First-principles data

Formula	Symmetry	Case	experiment	Functional	Remark	Result
ordered Mg0.5Zn0.5O	Pmc2_1, no. 26	+4.5% shear strain between [001] and [100]	-	PBEsol	-	total energy per atom referenced to zero strain 3.190 meV atom⁻¹; σ_shear 1.911 GPa
zirconium tantalum cobalt silicide (ZrTaCoSi2)	I-4m2, no. 119	-2% biaxial strain in the (001) plane	-	PBE	-	magnetic moment 0.3 μB per atom
Si2CGe	I-42d, no. 122	+2% biaxial strain in the (001) plane, other dimensions held	-	r²SCAN	without LO-TO splitting	highest optical phonon frequency at Γ 669 1/cm
NbTeF2	P4/mmm	-	-	PBEsol	-	C13 20.32 GPa; C33 253.7 GPa; C44 22.93 GPa; νH 0.324; polycrystalline longitudinal sound velocity 5.381 km s⁻¹; transverse wave speed cT in a polycrystalline solid 2.746 km s⁻¹
intermetallic TaRu2Al	P4/mmm, no. 123	-	-	r²SCAN	without LO-TO splitting	highest optical phonon frequency at Γ 369 1/cm
Ge3Sn	P3m1	-	-	revTPSS	doubtful: it includes the strain energy of another functional's geometry	formation enthalpy 0.0 eV/atom
GaIn4P3Sb2	R3m, no. 160	+0.75% biaxial strain in the (0001) plane	-	PET-MAD-S 1.6 (machine-learned potential)	-	total energy per atom referenced to zero strain 0.924 meV atom⁻¹; average in-plane stress (tensile positive) 0.726 GPa
cubic potassium cadmium fluoride	-	-	KCdF3 (Pnma): volume 16.13 Å³/atom (diffraction)	PBEsol	-	volume per atom 17 Å3/atom
CdHgS2	F-43m	-	-	PBEsol	-	volumetric mass density 6.237 g cm⁻³; mean nearest-neighbor separation 2.531 Å; lattice parameter a 11.71 Å
HfTiO4	P-421m	-0.8% biaxial strain in the (110) plane	-	PBE	-	strain component in the direction normal to (110) 0.289 %
4H-Ge	P63/mmc	-1.5% biaxial strain in the (0001) plane	unstrained Ge (Fd-3m): volume 22.63 Å³/atom (diffraction)	PBEsol	-	volume per atom 23 Å3/atom
ordered AlP0.25As0.75	Pmm2, no. 25	+1% biaxial strain in the (001) plane	-	HSE06@PBE	-	calculated bandgap 2.0 eV
Ga2Tl2Se3Te	P3m1, no. 156	-	-	LDA	-	formation enthalpy -0.3 eV/atom
ordered Sn0.5Si0.5O2	C2, no. 5	-2% uniaxial strain along [100]	-	PET-OMat-S (machine-learned potential)	-	total energy per atom referenced to zero strain 0.819 meV atom⁻¹; longitudinal stress in uniaxial tension (+) or compression (−) -0.700 GPa
ordered Ga0.25Sc0.75N	P-43m, no. 215	-	-	r²SCAN0	-	calculated bandgap 4.4 eV
gold scandium oxide (AuScO2)	P3m1, no. 156	-	-	PBE+D3(BJ)	-	volumetric mass density 7.444 g cm⁻³; mean nearest-neighbor separation 1.993 Å; lattice parameter a 3.488 Å; length of lattice vector c 5.799 Å; average of the 4 shortest interatomic distances from the Sc site 2.000 Å